Task: estimate the LDA result for BiKLi6O6 (space group R-3m).
Answer: calculated smallest direct gap 1.676 eV

Q: What does vdW-DF-cx give for HfSnS4 (space group P-3m1) (+1% biaxial strain in the (0001) plane)?
A: The energy relative to the unstrained cell is 2.171 meV/atom and the mean in-plane stress, positive in tension is 1.543 GPa.

Task: estimate the HSE06+BSE result for BBe2F2FrO3 (space group R32) (+2% (0001) biaxial strain).
Answer: binding energy of the lowest direct exciton 0.988 eV and refractive index at 589 nm with excitons 1.593

Q: What does PBEsol give for ordered Sn0.3Si0.7 (space group I-4m2) (-3% uniaxial deformation along [110])?
A: The energy relative to the unstrained cell is 5.275 meV/atom and the uniaxial stress, positive in tension is -2.061 GPa.

When MnSi (P213) is measured, the volume is 11.82 Å³/atom (diffraction).
Q: What does LDA give for B20 MnSi (space group P2_13) (remark: doubtful)?
A: The volume is 11 Å³/atom.

Task: estimate the PBEsol result for ordered HfGeSe0.5S0.5 (space group P4mm) (remark: without LO-TO splitting).
Answer: highest zone-center phonon 262 cm-1

Q: What does Stillinger-Weber (force field) give for ordered Hg0.2Zn0.8Te (space group P3m1)?
A: The volume is 29 Å³/atom.

Q: What does r2SCAN give for RuAl (space group Pm)?
A: The mean distance from the Ru site to its 12 nearest neighbours is 2.727 Å.

Task: estimate the rVV10 result for GeInSbTe4 (space group R3m) (under biaxial strain of +2% in the (0001) plane, other dimensions fixed) (remark: without LO-TO splitting).
Answer: highest zone-center phonon 149 cm-1

Task: estimate the PBEsol result for In3VZr2 (space group R-3m).
Answer: elastic constant C13 70.71 GPa, elastic constant C33 206.8 GPa, elastic constant C44 77.02 GPa, largest spin moment on one atom 0.852 μB, Poisson's ratio (Hill average) 0.248 and longitudinal speed of sound in a polycrystal 5.053 km/s

Task: estimate the HSE06 result for ZrTiBSe (space group P-6m2) (remark: doubtful: it includes the strain energy of another functional's geometry).
Answer: formation energy -1.1 eV/atom

Q: What does r2SCAN give for ordered HgSe0.25S0.5Te0.25 (space group Pm)?
A: The mean distance from S to its 4 nearest neighbours is 2.607 Å and the mean distance from Se to its 4 nearest neighbours is 2.681 Å.

Task: estimate the HSE06 result for BaMgPd2Zn (space group I-4m2).
Answer: density of states within about 0.2 eV of the Fermi level 0.251 states/eV per atom

Q: What does r2SCAN give for ordered Sc0.25Ga0.5Al0.25N (space group Amm2) (+0.75% uniaxial deformation along [100])?
A: The longest distance from Sc to its first shell of neighbours is 2.070 Å and the mean transverse strain is -0.207 %.

Q: What does HSE06 give for GaPt5 (space group P-62m)?
A: The formation energy is -0.3 eV/atom.

Q: What does r2SCAN give for ordered PbHf0.5Ti0.5O3 (space group R3) (constrained to the Pb2HfZrO6 lattice)?
A: The mean distance to the nearest neighbour is 2.066 Å and the mean distance from the Ti site to its 6 nearest neighbours is 1.998 Å.